[r2SCAN] Ga4AlP5 (Imm2): enthalpy of formation = -0.6 eV/atom
[PBE] indium arsenide: cell volume per atom = 30 Å³ per atom; vs measured: volume = 27.79 Å³/atom (diffraction)
[PET-OMat-S (machine-learned potential)] PtSrAs (P6_3/mmc), (11-20) face, 8.6 Å thin film: specific surface energy = 0.8 J m⁻²
[HSE06@PBE] Ga2SeS (P3m1), sheet, 1 layer: calculated minimum direct band gap = 3.246 eV
[WC] ordered ZrSi0.5Ge0.5 (Pmmm): density of states N(E) averaged over approximately E_F ± 0.4 eV = 0.496 states/eV per atom
[rev-vdW-DF2] hexagonal graphite (carbon), two-dimensional structure, 1 layer thick: energy of cleavage = 0.4 J m⁻²
[PET-OMAD-S (machine-learned potential)] β-zirconium monosilicide (Cmcm), (110) face, 10.5 Å thin film: specific surface energy = 2.4 J m⁻²
[PBEsol] In2Co5TiN2 (I4/mmm): enthalpy of formation = -0.3 eV/atom
[r2SCAN] PtHfSi (Pnma), neutral hafnium monovacancy, pure-element reservoirs, 24-atom supercell: defect formation energy = 3.6 eV
[PET-OMat-S+D3(BJ) (machine-learned potential)] A-type scandium oxide, (0001) face, 22.2 Å thin film: specific surface energy = 0.8 J m⁻²
[PET-MAD-S 1.6 (machine-learned potential)] SnZrS4 (C2/m) (remark: doubtful: it includes the strain energy of another functional's geometry): enthalpy of formation = -1.1 eV/atom
[vdW-DF-C09] ordered In0.75Ga0.25Se0.5S0.5 (P3m1), iodine replacing sulfur (site 1 of 2), 25% I doping: calculated HOMO-LUMO energy gap ΔE_HL = 0.000 eV